DFT results

| formula | symmetry | case | method | remark | result | measured |
|---|---|---|---|---|---|---|
| GeSi2C3 | I-4m2 | constrained to the PbSi2C3 lattice | PET-OMat-S (machine-learned potential) | - | lowest optical-branch frequency at the BZ center (negative for an imaginary mode) 216.4 cm⁻¹ | - |
| Ti2SnO6 | C2 | - | GGA-PBEsol | - | calculated energy band gap 3.62 eV | - |
| Li6SiCrO8 | Pm | - | PET-OMAD-S (machine-learned potential) | - | Hill shear modulus 36.81 GPa; isotropic Young's modulus in the Voigt–Reuss–Hill (VRH) scheme 92.40 GPa; VRH Poisson's ratio 0.255; vL (polycrystal) 6.646 km s⁻¹; isotropic aggregate VS 3.811 km s⁻¹; Debye temperature from elastic wave velocities 580.7 K | - |
| Mg3S2Te | P3m1 | - | PBE0 | - | calculated energy band gap 2.93 eV | - |
| 2H-Ag | - | - | r²SCAN | - | lowest optical-branch frequency at the BZ center (negative for an imaginary mode) 68.14 cm⁻¹ | - |
| Pt3Co2Fe2 | I4mm | - | EAM (force field) | doubtful: it relaxed to a cell whose proportions differ from the given one's by over 8% | Hill shear modulus 51.86 GPa; isotropic Young's modulus in the Voigt–Reuss–Hill (VRH) scheme 143.7 GPa; C11 313.6 GPa; C12 206.3 GPa; C13 212.9 GPa; C33 195.2 GPa | - |
| Ga4CdZnO8 | F-43m | - | GGA-PBE | - | calculated energy band gap 1.76 eV | - |
| LaCr9Si4 | I4/mcm | - | GGA-PBE | - | highest spin moment of any atom 0.000 μB | - |
| WSnO5 | Pm | at a pressure of 12 GPa | MACE-MPA-0 (machine-learned potential) | - | V/N 12.7 Å³ per atom | - |
| WSSe | P-3m1 | - | rev-vdW-DF2 | - | formation enthalpy -0.74 eV per atom | - |
| anatase TiO2 | - | -0.75% axial strain in the [001] direction | Buckingham (force field) | without LO-TO splitting | highest Γ-point phonon frequency 823 cm⁻¹ | unstrained TiO2 (anatase, I41/amd): highest zone-centre phonon 639 cm⁻¹ (powder, Raman) |
| ScSi2NbO8 | I-4m2 | -3.6% biaxial strain in the (110) plane | MACE-MPA-0 (machine-learned potential) | - | V/N 10.5 Å³ per atom | - |
| V4Sn2C3Ge3 | P3m1 | - | GGA-PBEsol | - | net magnetization 0.23 μB/atom | - |
| HfSn3O8 | R-3m | - | MACE-MPA-0 (machine-learned potential) | - | V/N 15.6 Å³ per atom | - |
| CdZnSe2 | Cm | -0.8% biaxial strain in the (001) plane | GGA-PBEsol | - | V/N 25.0 Å³ per atom | - |
| 6H-SiC | P63mc | - | GW (G0W0@PBEsol) | - | calculated minimum direct band gap 4.050 eV | SiC (cubic, F-43m): smallest direct gap 6.0 eV (300 K) |
| Al4TiLa | P6/mmm | +3% axial strain in the [11-20] direction | PET-MAD-S 1.6 (machine-learned potential) | - | energy difference ΔE with respect to the unstrained lattice 5.637 meV/atom; σ_uniaxial (tensile > 0) 2.924 GPa | - |
| AlN | - | - | GGA-PBE | - | static k value 8.6 | static permittivity 9 |
| TiHfSr2O6 | Amm2 | +4.5% [001]/[100] shear strain | GGA-PBEsol | - | energy difference ΔE with respect to the unstrained lattice 6.769 meV/atom; τ_shear 3.723 GPa | - |
| Hf4CN3 | Pmmm | +2.4% axial strain in the [001] direction | GGA-PBE | - | average DOS within approximately ±0.2 eV of the Fermi level 0.288 states/eV per atom; σ_uniaxial (tensile > 0) 8.917 GPa | - |
| BiAgBr4 | R-3m | - | PBE+D3(BJ) | doubtful | average DOS within approximately ±0.2 eV of the Fermi level 0.465 states/eV per atom | - |
| Re2STe3 | P-3m1 | - | LDA | - | formation enthalpy 0.04 eV per atom | - |
| Ba2InGaO4F2 | I4/mmm | - | LDA | - | conduction-band effective mass 0.27 m_e | - |
| Ti2W2Si3Ge | Pmm2 | - | MS2 | - | average DOS within approximately ±0.2 eV of the Fermi level 0.374 states/eV per atom | - |
| In2AlGa3N6 | P31m | - | LDA | - | hole effective mass (harmonic mean over directions) 0.397 m_e | - |
| In3Ag7 | P3m1 | ε_biax = -1.5% in the (0001) plane | PBE+D3(BJ) | doubtful | energy difference ΔE with respect to the unstrained lattice 3.971 meV/atom | - |
| PbHfSr2O6 | Amm2 | - | MACE-MPA-0 (machine-learned potential) | - | formation enthalpy -2.64 eV per atom | - |
| GeSSe | P3m1 | - | PBE+D3(BJ) | without LO-TO splitting | highest Γ-point phonon frequency 350 cm⁻¹ | - |
| In3Co6LiSb3 | P-6m2 | - | GGA-PBE | doubtful: it includes the strain energy of another functional's geometry | formation enthalpy 0.00 eV per atom | - |
| K2SbNbO6 | Pm | +4.5% [100]/[010] shear strain | r²SCAN | - | conduction-band effective mass 0.27 m_e | - |
| InGaSeTe | R3m | -2% biaxial strain in the (0001) plane | LDA | - | lowest optical-branch frequency at the BZ center (negative for an imaginary mode) 42.06 cm⁻¹ | - |
| Ti3HfSi8 | Amm2 | - | GGA-PBE | - | V/N 14.9 Å³ per atom | - |